Computed values

| Crystal | Symmetry | Case | Method | Remark | Result | measured |
|---|---|---|---|---|---|---|
| rock-salt ZrN | Fm-3m | -2.4% uniaxial strain along [001] | DFT (PBE) | - | lowest zone-centre optic mode frequency (negative when imaginary) 466.0 cm⁻¹ | - |
| Ca2GeLi | F-43m | - | r2SCAN meta-GGA | - | atomic volume 23.8 Å³/atom | - |
| O6Si2Ti | C222 | lattice parameters set to GeSi2O6 values | HSEsol | - | calculated band gap E_g 6.31 eV | - |
| Ga4Mn3Ni9 | P4/mmm | -0.8% equibiaxial strain in (001) | DFT (PBE) | - | lattice strain perpendicular to the (001) planes 1.149 % | - |
| Ga2InO6Sc | R3 | +0.8% equibiaxial strain in (0001) | r2SCAN meta-GGA | - | calculated band gap E_g 3.07 eV | - |
| ScInAl2N4 | P2/m | - | DFT (PBEsol) | - | lowest zone-centre optic mode frequency (negative when imaginary) 151.9 cm⁻¹; ε_∞ (isotropic average) 7.635 | - |
| yttrium orthotantalate | P-4m2 | - | HSE06@PBE | - | calculated minimum direct energy gap 4.770 eV | YTaO4 (C2/c): band gap = 5.0 eV (transmittance) |
| Ge7Pb | P3m1 | - | GFN1-xTB (tight binding) | - | atomic volume 26.2 Å³/atom | - |
| zinc-blende GaN | F-43m | - | PET-OMat-S (machine-learned potential) | - | G_H 106.0 GPa; isotropic Young's modulus in the Voigt–Reuss–Hill (VRH) scheme 261.9 GPa; elastic constant C11 252.9 GPa; elastic constant C12 121.8 GPa; elastic constant C44 146.2 GPa; Poisson's ratio (Hill) 0.236 | C11 = 285 GPa (4.7 K, picosecond acoustics); GaN (F-43m): Young's modulus = 293 GPa (film, Berkovich nanoindentation), C12 = 149 GPa (film, 515 nm, 295 K, surface Brillouin scattering), C44 = 157.7 GPa (film, 515 nm, 295 K, surface Brillouin scattering); GaN (P63mc): shear modulus = 123 GPa (isotropic average of measured elastic constants), Poisson's ratio = 0.183 (298 K) |
| ordered In0.75Al0.25Bi | P3m1 | - | MACE-MPA-0+D3(BJ) (machine-learned potential) | - | atomic volume 36.3 Å³/atom | - |
| Si5Ge4Sn | R3m | at 1 GPa | GFN1-xTB (tight binding) | - | atomic volume 23.4 Å³/atom | - |
| SnWO5 | I4mm | at 3 GPa | DFT (PBE) | - | atomic volume 18.6 Å³/atom | - |
| In2Te5 | I4/m | - | PW91 | - | calculated band gap E_g 0.84 eV | - |
| Zn2TeS | Cm | - | PET-OMat-S (machine-learned potential) | - | formation energy -0.61 eV/atom | - |
| TiFeI6 | R3 | - | rVV10 | - | atomic volume 34.7 Å³/atom | - |
| HfZr3W2N6 | P-3m1 | - | MACE-MPA-0 (machine-learned potential) | - | formation energy -0.94 eV/atom | - |
| silicon(IV) selenide | P-3m1 | - | PBE+D3(BJ) | - | calculated density 4.919 g cm⁻³; average nearest-neighbor distance 2.466 Å; unit-cell parameter a 3.473 Å; cell parameter along the c axis 6.011 Å; minimum distance from Si to any other atom 2.466 Å | SiSe2 (Ibam): density = 3.65 g/cm³ |
| FeB-type zirconium monosilicide | - | -2.4% equibiaxial strain in (001) | DFT (PBE) | - | N(E) within ~0.2 eV of E_F 0.272 states/eV per atom | - |
| FeGe2LaPt | I-4m2 | +3% equibiaxial strain in (001) | DFT (PBE) | - | unit-cell parameter a 4.451 Å; cell parameter along the c axis 9.952 Å; calculated density 9.012 g cm⁻³; average nearest-neighbor distance 2.680 Å; shortest center-to-vertex distance in the Ge coordination polyhedron 2.515 Å; maximum first-shell Ge–neighbour separation r_max 2.633 Å | - |
| HfLaO6RbZr | Cm | - | DFT (PBE) | - | unit-cell parameter a 5.910 Å; cell length b 5.863 Å; cell parameter along the c axis 8.352 Å; calculated density 6.772 g cm⁻³; average nearest-neighbor distance 2.200 Å; conventional unit cell angle β 90.02 ° | - |
| ordered Sc0.75Al0.25N | Pmmm | +1.5% equibiaxial strain in (100) | DFT-LDA | without LO-TO splitting | highest-frequency Γ mode without LO–TO splitting 689 cm⁻¹ | - |
| AsBaFe2P | I4mm | +1.5% equibiaxial strain in (110) | PET-MAD-S 1.6 (machine-learned potential) | - | atomic volume 19.1 Å³/atom | - |
| zinc manganese oxide | Imma | - | MS2 | - | highest spin moment of any atom 4.192 Bohr magnetons | - |
| FeS5Th2 | C2/c | FM spin arrangement | DFT-LDA | - | net magnetic moment μ 0.36 Bohr magnetons per atom | - |
| Mo2GaC MAX phase | P63/mmc | +1.2% biaxial strain in the (0001) plane | DFT-LDA | - | calculated band gap E_g 0.00 eV | unstrained Mo2GaC (MAX phase, P63/mmc): band gap = 0 eV (a metal, no gap) |
| Co3Sn2S2 | R-3m | +1% biaxial strain in the (0001) plane, other dimensions held | DFT (PBE) | - | highest spin moment of any atom 0.364 Bohr magnetons; elastic strain energy 2.012 meV/atom; direction-averaged in-plane stress σ_ip (positive for tension) 2.258 GPa | unstrained Co3Sn2S2 (rhombohedral shandite, R-3m): ordered moment = 0.33 μB (single crystal, for Co, 10 K, SQUID hysteresis loop) |
| CsF3OV | Pbam | - | PBE+U | - | atomic volume 18.7 Å³/atom | volume = 17.16 Å³/atom (150 K, diffraction) |
| Na2Mn6AgO12 | P-3 | - | PBE+U | - | unit-cell parameter a 9.389 Å; cell parameter along the c axis 2.948 Å | - |
| CoRh | R-3m | - | DFT-LDA | not the ground state | unit-cell parameter a 2.579 Å; cell parameter along the c axis 12.27 Å; calculated density 11.41 g cm⁻³; average nearest-neighbor distance 2.529 Å | - |
| LaNaO12Sr2Ti4 | P-42m | -0.8% equibiaxial strain in (001) | revPBE+U | - | calculated band gap E_g 2.32 eV | - |
| Co2ZrSnH6 | Amm2 | - | DFT (PBEsol) | - | net magnetic moment μ 0.05 Bohr magnetons per atom | - |
| NiO10P2Pt2 | P21/c | - | PBE+U | - | net magnetic moment μ 0.00 Bohr magnetons per atom | - |